Compound; Space group; Case; experiment; Functional; Remark; Top optical phonon [cm-1]
SiGe5P6; Cm; -; -; r2SCAN+D3(BJ); without LO-TO splitting; 481
OsO4; I-42m; at 6 GPa; -; r2SCAN+D3(BJ); without LO-TO splitting; 1038
NaIn3P2Te2; P-4m2; -3% biaxial strain in the (001) plane, other dimensions held; -; DFT (r2SCAN); without LO-TO splitting; 332
KCuInGaTe4; I-4; -; -; PET-OMAD-S (machine-learned potential); without LO-TO splitting; 208
3R-CuCNS; -; -; highest zone-centre phonon 2173 cm⁻¹ (3-layer polytype, powder, Raman); DFT (r2SCAN); without LO-TO splitting; 2230
CO2; C2; -3% biaxial strain in the (001) plane, other dimensions held; CO2 (alpha-CO2 (cubic), Pa-3): highest zone-centre phonon 2344 cm⁻¹ (film, 65 K, infrared transmission spectroscopy); DFT (PBEsol); without LO-TO splitting; 1348
h-BN; P63/mmc; -; highest zone-centre phonon 1366 cm⁻¹ (hexagonal, AA' stacking, Raman spectroscopy); DFT (LDA); "doubtful: differences from other cells or methods may come from unequal k-meshes, smearings or other settings; without LO-TO splitting"; 1378
1T-HfSe2; P-3m1; at 1 GPa; -; HSE06+D3(BJ); without LO-TO splitting; 236
NaCl-type GaTe; -; +1.5% biaxial strain in the (001) plane; unstrained GaTe (monoclinic layered, C2/m): highest zone-centre phonon 283 cm⁻¹ (single crystal, 300 K, micro-Raman); DFT (LDA); without LO-TO splitting; 111
MgTaVO2F8; Cm; -; -; HSE06+D3(BJ); without LO-TO splitting; 1181
Zn4Ag3; I4/mmm; -; -; DFT (PBEsol); without LO-TO splitting; 184
TaAu5; P-62m; -; -; DFT (PBEsol); without LO-TO splitting; 158